First-principles data

Task: estimate the r²SCAN result for strontium dioxide [Immm, No. 71] (constrained to the CaO2 lattice) (remark: without LO-TO splitting).
Answer: highest zone-center phonon frequency 964 cm⁻¹
Experiment gives unstrained SrO2 (I4/mmm) a highest zone-centre phonon of 865 cm⁻¹ (powder, Raman).